Computed values

1. Sr2ScAlO6 [Fm-3m]: DFT (r2SCAN) (remark: without LO-TO splitting) highest zone-center phonon frequency 734 cm-1
2. Ba3SrTa2O9 [P-3m1], +2% biaxial strain in the (0001) plane, other dimensions held: DFT (PBEsol) lowest optical phonon at the zone centre (negative if imaginary) -99.61 cm⁻¹, mean electronic relative permittivity 4.381, long-wavelength refractive index (mean over directions) 2.093, birefringence (extraordinary less ordinary index) -0.091
3. K2S [P42/mnm]: hybrid DFT (HSE06) formation energy -1.04 eV/atom; vs expt.: K2S (Fm-3m): formation enthalpy = -380.6 kJ/mol (powder, 298.15 K, National Bureau of Standards selected value from evaluated thermochemical measurements)
4. KAu2PSe4 [I222]: DFT-LDA (remark: doubtful: it includes the strain energy of another functional's geometry) formation energy -0.24 eV/atom
5. SnPbGe4S2Te4 [Cm, #8]: BLYP theoretical smallest direct gap 0.781 eV
6. TlNbOBr4 [C2]: rev-vdW-DF2 volume 27.5 Å³/atom
7. AgSrCO3F [P-6m2, #187]: SevenNet-l3i5 (machine-learned potential) lowest optical phonon at the zone centre (negative if imaginary) -105.4 cm⁻¹
8. ordered Sc0.375In0.375Al0.125Ga0.125N [P2/m, #10]: DFT (PBEsol) formation energy -0.81 eV/atom
9. PbGe4S2Se3 [R3m, #160]: PET-OMat-S (machine-learned potential) volume 24.0 Å³/atom
10. ordered LiZnAs0.5P0.5 [Cm, #8], +2.4% strain applied along the [100] axis: r2SCANh theoretical band gap 1.86 eV
11. lead metasilicate (PbSiO3) [Pm-3m, #221], biaxially strained by -4.5% in the (001) plane, cell otherwise fixed: mBJ theoretical band gap 2.89 eV
12. BeZn2S3 [Imm2]: DFT (PBEsol) lowest optical phonon at the zone centre (negative if imaginary) 93.40 cm⁻¹, mean electronic relative permittivity 5.849, long-wavelength refractive index (mean over directions) 2.418
13. CsCl-type ruthenium monosilicide [Pm-3m, #221], strained +1.12% in shear between [110] and [001]: DFT (PBEsol) (remark: without LO-TO splitting) highest zone-center phonon frequency 253 cm-1
14. TaVW2 [Imm2, #44]: DFT-LDA density of states within about 0.2 eV of the Fermi level 0.770 states/eV per atom, mean Fermi velocity 4.955 10⁵ m/s
15. GaB2P2Sb [P3m1, #156]: hybrid DFT (HSE06) (remark: doubtful: it includes the strain energy of another functional's geometry) formation energy -0.01 eV/atom
16. PtAlSn [F-43m, #216]: r2SCAN-L energy of mixing from PtSn2 and PtAl2 in the Fm-3m structure 29.28 meV/atom
17. ordered Ti0.5Zr1.5Ga [Fmm2, #42]: DFT (r2SCAN) electron-phonon coupling constant λ 0.489, electrons' mean free path at 300 K 3.049 nm
18. KInO2 [P63/mmc, #194], +2% equibiaxial strain in (11-20): hybrid DFT (HSE06) lowest optical phonon at the zone centre (negative if imaginary) 46.44 cm⁻¹
19. MgNiO2 [I41/amd, #141], -1% equibiaxial strain in (001): rigid-ion Morse (force field) (remark: not the ground state) energy relative to the unstrained cell 2.158 meV/atom, mean in-plane stress, positive in tension -3.789 GPa
20. Ba2HgP2 [I4/mmm, #139]: BLYP mean electron effective mass 0.35 m_e
21. FrLuTe2 [P63/mmc, #194]: PET-MAD-S 1.6+D3(BJ) (machine-learned potential) bulk modulus 30 GPa
22. ordered InP0.25Sb0.75 [P-4m2, #115]: hybrid DFT (HSE06) theoretical smallest direct gap 0.348 eV
23. K2CaCdSb2 [P-4m2, #115], +2.4% axial strain along [100] at fixed cross-section: DFT (r2SCAN) (remark: without LO-TO splitting) highest zone-center phonon frequency 206 cm-1
24. WRh [Pmma, #51], -1.2% equibiaxial strain in (010): r2SCAN+SOC (remark: doubtful) energy relative to the unstrained cell 8.924 meV/atom